Simulation summary

Calculations on SrCaPI [Pmm2, no. 25] with PBE+D3(BJ) yield an average volume per atom of 41.4 A^3/atom.
Calculations on Cd2Hg3S3Se2 [R3m] with PBEsol yield an average volume per atom of 26.6 A^3/atom.
Calculations on NaMgBO3 [C2/c, no. 15] ([100] axis strained uniaxially by -0.5%) with PBE yield an average volume per atom of 10.3 A^3/atom. Experimentally, unstrained NaMgBO3 (C2/c) has a volume of 10.02 Å³/atom (295 K, diffraction).
With PBEsol, we obtain for La3FeAl2O9 [P4/mmm, no. 123] ([001] axis strained uniaxially by +1%) a net spin moment of 0.17 μB per atom.
With PET-OMat-S (machine-learned potential), we obtain for Ge2SeTe [Cm, no. 8] (Cm-ordered, unlike-pair fraction 39%) an average volume per atom of 26.2 A^3/atom.
With PBE, we obtain for Sr3Ru2SnO9 [Cmmm, no. 65] ((001)-plane biaxial strain: -0.75%) (remark: doubtful) a strain-induced change in total energy of 1.778 meV/atom.
With PBEsol, we obtain for HfZr2S6 [P-3m1, no. 164] ((0001)-plane biaxial strain: -3%) an a of 4.545 Å, a unit cell dimension c of 9.367 Å, a ρ_calc of 5.482 g/cm3, a mean NN distance of 2.565 Å, a shortest center-to-vertex distance in the Zr coordination polyhedron of 2.572 Å and a maximum first-shell bond length around zirconium of 2.685 Å.
Calculations on Ge3Sn [P-4m2, no. 115] with PET-OMAD-S (machine-learned potential) yield a second-order elastic constant C44 of 35.62 GPa, a ν_VRH of 0.280, a theoretical Vickers hardness (Hv, empirical model) of 4.242 GPa, a polycrystalline longitudinal elastic wave velocity vl of 4.102 km/s, a transverse elastic wave velocity in the polycrystal of 2.269 km/s and a θD^el of 255.3 K.
With MACE-MPA-0 (machine-learned potential), we obtain for V2HfCN2 [P3m1] (remark: without LO-TO splitting) a maximum zone-center phonon frequency (no LO-TO splitting) of 524 cm-1.
With LDA, we obtain for Pd6Li6Zn2SnGe [Fmm2, no. 42] an average volume per atom of 13.7 A^3/atom.
Calculations on molybdenum (Mo) [Im-3m, no. 229] (at 4.5 GPa) with PW91+SOC yield an electronic DOS in a window of about ±0.2 eV centered on the Fermi energy of 0.619 states/eV per atom and an average Fermi velocity of 7.984 10⁵ m/s.
With revPBE, we obtain for Al2NP [P-4m2, no. 115] a bulk modulus of 110 GPa.
With PBE+U, we obtain for K5MnO4 [Pmn2_1, no. 31] an a of 8.518 Å, a length of lattice vector b of 6.920 Å and a unit cell dimension c of 6.703 Å.
Calculations on an ultrathin sheet of gallium telluride (GaTe) (in-plane uniaxial ε = +2%, ⊥ shortest lattice translation) with PBEsol yield an in-plane transverse strain of -0.359 %.
Calculations on CaMnSi [P4/nmm, no. 129] with r²SCAN yield an electronic DOS in a window of about ±0.2 eV centered on the Fermi energy of 0.664 states/eV per atom, a degree of spin polarisation around EF of -48.45 % and a largest atomic spin magnetic moment of 2.505 Bohr magnetons. When CaMnSi (P4/nmm) is measured, the ordered moment is 3.27 μB (powder, for Mn, neutron diffraction).
Calculations on Pt3S4Se2 [P-3m1, no. 164] with rVV10 yield an average volume per atom of 20.1 A^3/atom.
Calculations on Al2PAs [Cm, no. 8] with PET-OMat-S+D3(BJ) (machine-learned potential) yield an enthalpy of formation of -0.49 eV/atom.
Calculations on beta-indium monoselenide with PBE+D3(BJ) yield a softest optical mode frequency at q = 0 (negative if unstable) of 17.22 cm-1.
With SevenNet-l3i5 (machine-learned potential), we obtain for In4PSb3 [P-4m2, no. 115] a Voigt–Reuss–Hill shear modulus of 15.72 GPa, a Young's modulus (Voigt–Reuss–Hill average) of 41.86 GPa, a second-order elastic constant C11 of 63.33 GPa, a second-order elastic constant C12 of 25.67 GPa, a second-order elastic constant C13 of 33.75 GPa and a second-order elastic constant C33 of 60.47 GPa.
Calculations on tetragonal lanthanum dicarbide (at 6 GPa) with SevenNet-0 (machine-learned potential) (remark: without LO-TO splitting) yield a maximum zone-center phonon frequency (no LO-TO splitting) of 1674 cm-1.
With PBE, we obtain for ZnSn3S4 [R-3m] a theoretical energy gap of 0.00 eV.
With PBEsol, we obtain for YScAlN3 [Cm, no. 8] ([010] axis strained uniaxially by +2%) a reciprocal of the direction-averaged inverse hole effective mass of 0.424 m_e, a strain-induced change in total energy of 3.918 meV/atom and an axial stress under uniaxial loading (tensile positive) of 5.604 GPa.
With PBEsol, we obtain for MgZnO2 [Pmc2_1, no. 26] a θD^el of 465.0 K.
With PET-OMat-S (machine-learned potential), we obtain for Nb2AsP [Imm2] (remark: without LO-TO splitting) a maximum zone-center phonon frequency (no LO-TO splitting) of 358 cm-1.
Calculations on Hf2ZrTiO8 [P-42m] with PBE (remark: doubtful: it includes the strain energy of another functional's geometry) yield an enthalpy of formation of -3.30 eV/atom.
With PBE, we obtain for GeSiN2O [Cc, no. 9] ((001)-plane biaxial strain: +3%) a maximum first-shell bond length around oxygen of 1.803 Å and a strain component in the direction normal to (001) of -0.854 %.
Calculations on B2 CoGa [Pm-3m, no. 221] ((110)-plane biaxial strain: +1%) with SevenNet-0 (machine-learned potential) yield an average volume per atom of 12.1 A^3/atom. As measured, unstrained CoGa (Pm-3m) has a volume of 11.98 Å³/atom (diffraction).
With optB88-vdW, we obtain for WMo3Te8 [Imm2, no. 44] (at 6 GPa) a reciprocal of the direction-averaged inverse hole effective mass of 1.181 m_e.
With PBEsol+D3, we obtain for SrMgSe2 [R-3m] (-1.5% biaxial strain in the (0001) plane) (remark: without LO-TO splitting) a maximum zone-center phonon frequency (no LO-TO splitting) of 271 cm-1.
Calculations on bismuth vanadate (BiVO4) [P4/nbm, no. 125] ((001)-plane biaxial strain: +1%) with MACE-MPA-0 (machine-learned potential) yield a strain-induced change in total energy of 1.210 meV/atom and a direction-averaged in-plane stress σip (positive for tension) of 1.479 GPa.
With r²SCAN, we obtain for BiMnPtO5 [P-1, no. 2] a largest atomic spin magnetic moment of 3.690 Bohr magnetons.
With r²SCAN, we obtain for löllingite-type ruthenium diarsenide ([010] axis strained uniaxially by -1.5%) an average volume per atom of 16.7 A^3/atom. As measured, unstrained RuAs2 (Pnnm) has a volume of 16.61 Å³/atom (diffraction).